Q: What does HSE give for Sb substituting for Pb in YCuPbS3 (Pnma) (1 in 8) (remark: doubtful: the cells may differ in a second way, such as a distortion that only some of them made, so their differences needn't come from the stated change)?
A: The lattice constant c is 13.12 Å, the average distance from the dopant site to its 7 nearest neighbors is 3.094 Å and the relative change in volume per atom is 0.861 %.

Q: What does r2SCAN+D3(BJ) give for I replacing S (I_S) (next to 3 Mo) in TaMoS4 (P-6m2) (1 in 16) (remark: doubtful)?
A: The lattice constant c is 12.32 Å.

Task: estimate the r2SCAN+rVV10 result for Co replacing Hg (Co_Hg) in cinnabar-type mercury(II) oxide (16.7% Co).
Answer: lattice constant c 8.663 Å and relative change in volume per atom -6.711 %

Task: estimate the r²SCAN result for S replacing Se (S_Se) in kesterite CZTSe (I-4) (1 in 20) (remark: doubtful: the cell may not be fully relaxed).
Answer: lattice constant c 11.34 Å

Task: estimate the r²SCAN result for Ge substituting for Si (5-fold site) in SrPdSi3 (I4mm) (1 in 27) (remark: doubtful: the k-mesh, or the interpolation on it, may be too coarse).
Answer: lattice constant c 10.07 Å

When PbVO3 (P4mm) is measured, a = 3.803, c = 4.65 Å (90 K, diffraction).
Q: What does r²SCAN give for tetragonal PbVO3 (remark: doubtful)?
A: The lattice constant c is 4.768 Å.

Q: What does r²SCAN give for Sr replacing Na (Sr_Na) (site 2 of 2) in Na2CdSnS4 (I-4) (1 in 8) (remark: doubtful)?
A: The lattice constant c is 9.518 Å.

Task: estimate the r²SCAN result for Hf replacing Sc (Hf_Sc) (site 2 of 2) in Y2Sc4InN7 (R-3m) (1 in 12) (remark: doubtful).
Answer: lattice constant c 55.91 Å

Q: What does r²SCAN give for CaPbTi2O6 (P4mm) (remark: doubtful)?
A: The lattice constant c is 8.325 Å.

Task: estimate the r²SCAN result for Ga2SiO (Fdd2).
Answer: lattice constant c 10.49 Å, ρ 4.592 g cm⁻³, mean nearest-neighbour distance 2.147 Å and mean interatomic distance between silicon and its 4 nearest neighbouring atoms 2.363 Å

Q: What does HSE give for Ge replacing Se (Ge_Se) in chalcopyrite AGSe (I-42d) (6.25% Ge)?
A: The lattice constant c is 11.07 Å, the average distance from the dopant site to its 4 nearest neighbors is 2.490 Å and the relative change in volume per atom is -0.476 %.

Task: estimate the r²SCAN result for La replacing Ti (La_Ti) (7-fold site) in Ti5Se4 (I4/m) (6.67% La).
Answer: lattice constant c 3.575 Å, average distance from the dopant site to its 7 nearest neighbors 2.922 Å and relative change in volume per atom 7.774 %

Q: What does r2SCAN+rVV10 give for Ag substituting for Pt in PtN2O2 (R-3m) (1 in 7) (remark: doubtful)?
A: The lattice constant c is 23.71 Å.

Task: estimate the r²SCAN result for Cr2FeGaN (P4/mmm) (remark: doubtful: the cell may not be fully relaxed).
Answer: lattice constant c 3.880 Å

Q: What does GGA-PBEsol give for Na2O (sodium oxide) (P-3m1) (remark: doubtful)?
A: The lattice constant c is 4.871 Å.

Q: What does r²SCAN give for Ge substituting for N in CuPN2 (I-42d) (25% Ge)?
A: The lattice constant c is 7.871 Å, the average distance from the dopant site to its 2 nearest neighbors is 2.338 Å and the relative change in volume per atom is 27.94 %.